PBE+D3 run on ordered RbI₀.₅Br₀.₅ (No. 123) finished: calculated VBM–CBM gap = 3.09 eV
PBEsol run on HfTiO4 (Pmmn), at 20 GPa finished: calculated VBM–CBM gap = 2.29 eV [experiment: HfTiO4 (orthorhombic, Pbcn): optical gap 3.42 eV (film, annealed, indirect allowed transition, XPS Hf:Ti 0.38:0.62, optical absorption)]
GW (G0W0@PBE) run on Al₄AsP₂Sb (No. 8) finished: calculated VBM–CBM gap = 1.46 eV
HSE06 run on Mg3Hg3Zn2Se8 (Cmm2) finished: calculated VBM–CBM gap = 1.58 eV
WC run on AgInSn₂ (No. 187) finished: calculated VBM–CBM gap = 0.00 eV
PW91 run on ordered In₀.₅Al₀.₅P (No. 115), under biaxial strain of +0.5% in the (001) plane finished: calculated VBM–CBM gap = 1.54 eV [experiment: In0.5Al0.5P (alloy, F-43m): smallest direct gap 2.69 eV (film, 5 K)]
revPBE run on HfMg₄O₈Si (No. 12), 8 GPa finished: calculated VBM–CBM gap = 3.56 eV
GW (G0W0@PBE) run on wurtzite boron nitride, under biaxial strain of +2% in the (0001) plane finished: calculated VBM–CBM gap = 6.89 eV [experiment: unstrained BN (h-BN, P63/mmc): band gap 6.1 eV]